Simulation summary

When CuSc₆N₄ in #139 is calculated with DFT-r2SCAN, the bulk modulus is 152 GPa.
We ran r2SCAN+U on Cu₃GeTa₃O₁₁ in #167 and found that its bulk modulus is 221 GPa.
When Ti₂TaN₃ in #194 is calculated with DFT-r2SCAN, the bulk modulus is 316 GPa.
We ran r2SCAN+rVV10 on ThTe2O6 in Pbcn and found that its bulk modulus is 77 GPa.
We ran r2SCAN+U on CsMnCrF₇ in #5 and found that its bulk modulus is 44 GPa.
We ran DFT-r2SCAN on Sr₂Bi₂O₅ in #62 and found that its bulk modulus is 50 GPa.
When TbScGeSiH₂ in #38 is calculated with DFT-r2SCAN, the bulk modulus is 91 GPa.
When Bi₂O₂(TeO₃) in #8 is calculated with DFT-r2SCAN, the bulk modulus is 57 GPa.
We ran DFT-r2SCAN on CdBi₄ in #14 and found that its bulk modulus is 26 GPa.
When BiSb₂As in #160 is calculated with r2SCAN+rVV10, the bulk modulus is 40 GPa.
We ran r2SCAN+rVV10 on In2GeSe in I-42d and found that its bulk modulus is 51 GPa.
In experiments on Sb2Se3 (Pnma), the bulk modulus is 32.7 GPa (powder, pressure-volume equation of state). We ran r2SCAN+rVV10 on rhombohedral Sb₂Se₃ and found that its bulk modulus is 36 GPa.
We ran r2SCAN+U on Cu11V6O26 in P-1 and found that its bulk modulus is 79 GPa.
We ran DFT-r2SCAN on LaOBr in #129 and found that its bulk modulus is 42 GPa.
When Y₂AlTeSeBr₅ in #5 is calculated with DFT-r2SCAN, the bulk modulus is 10 GPa.
In experiments on Lu2O3 (Ia-3), the bulk modulus is 144 GPa (powder, equation of state). We ran DFT-r2SCAN on Lu₂O₃ in #60 and found that its bulk modulus is 173 GPa.